formula & space group & case & expt. & method & remark & maximum zone-center phonon frequency (no LO-TO splitting) [1/cm] \\
\hline
Al2SeSI2 & P-1 & - & - & DFT-LDA & doubtful: it relaxed to a cell whose proportions differ from the given one's by over 8%; without LO-TO splitting & 446 \\
cobalt distannide & Fm$\bar{3}$m, cubic & biaxial ε$_∥$ = +0.5%, (001) plane & - & MACE-MPA-0 (machine-learned potential) & without LO-TO splitting & 185 \\
Ag$_2$CuSiTe$_4$ & I$\bar{4}$2m, tetragonal & - & - & r2SCAN meta-GGA & without LO-TO splitting & 320 \\
Hf2SSe2Te & P3m1 & on the lattice of Ge2SSe2Te & - & r²SCAN+rVV10 & without LO-TO splitting & 333 \\
Mg$_2$NiN$_2$ & C2/m, monoclinic & biaxial ε$_∥$ = +1.5%, (001) plane & - & PET-MAD-S 1.6 (machine-learned potential) & without LO-TO splitting & 707 \\
Fe2Ga2S5 & P-3m1 & - & - & rVV10 & not the ground state; without LO-TO splitting & 380 \\
Mg$_4$YSc$_3$Ir$_2$ & Amm2, orthorhombic & biaxial ε$_∥$ = -0.75%, (010) plane & - & DFT (PBEsol) & without LO-TO splitting & 261 \\
titanium monosilicide & P6$_3$/mmc, hexagonal & - & - & HISS & without LO-TO splitting & 451 \\
Cd2Zn & C2/m & on the lattice of Au2Zn & - & HSE06 hybrid DFT & without LO-TO splitting & 184 \\
ScRh3 & P63/mmc & - & - & DFT-LDA & without LO-TO splitting & 260 \\
NbW & Cmme & - & - & r2SCAN meta-GGA & without LO-TO splitting & 223 \\
boron nitride & P$\bar{6}$m2, hexagonal & at 4.5 gigapascals & BN (hexagonal, AA' stacking, P63/mmc) at ambient pressure: highest zone-centre phonon = 1367 cm⁻¹ (infrared spectroscopy) & rev-vdW-DF2 & without LO-TO splitting & 1374 \\
AlB2-type titanium diboride & - & - & - & DFT (PBEsol) & without LO-TO splitting & 901 \\
Y$_2$ScAg$_3$ & P4/mmm, tetragonal & - & - & DFT (PBEsol) & without LO-TO splitting & 195 \\
CdTl4P4S & R3m & at 1 GPa & - & r2SCAN meta-GGA & without LO-TO splitting & 314 \\
In$_3$Al$_2$P$_2$As$_3$ & R3m, rhombohedral & biaxial ε$_∥$ = -0.5%, (0001) plane & - & r2SCAN meta-GGA & without LO-TO splitting & 436 \\
SbI$_3$Br$_2$Cl$_6$ & P$\bar{1}$, triclinic & at 3 gigapascals & - & rVV10 & without LO-TO splitting & 336 \\
KSrCO3F & P-6m2 & -3% biaxial strain in the (0001) plane & - & DFT (PBEsol) & without LO-TO splitting & 1451 \\
Cu2GaAlO4 & P-3m1 & at 8 GPa & - & r2SCAN meta-GGA & without LO-TO splitting & 834 \\
Mg$_2$CdO$_3$ & Cmcm, orthorhombic & - & - & DFT (PBEsol) & without LO-TO splitting & 536 \\
HfZrCu & P4/nmm, tetragonal & - & - & DFT (PBEsol) & without LO-TO splitting & 208 \\
CuAgZnSiSTe$_3$ & P1, triclinic & biaxial ε$_∥$ = -0.8%, (001) plane & - & MACE-MPA-0 (machine-learned potential) & without LO-TO splitting & 382 \\
LaAuAs & P6$_3$/mmc, hexagonal & with the lattice vectors of LaPdAs & - & SevenNet-l3i5 (machine-learned potential) & without LO-TO splitting & 171 \\
Ba$_2$SrRuSe$_6$ & R$\bar{3}$, rhombohedral & - & - & r2SCAN meta-GGA & doubtful; without LO-TO splitting & 217 \\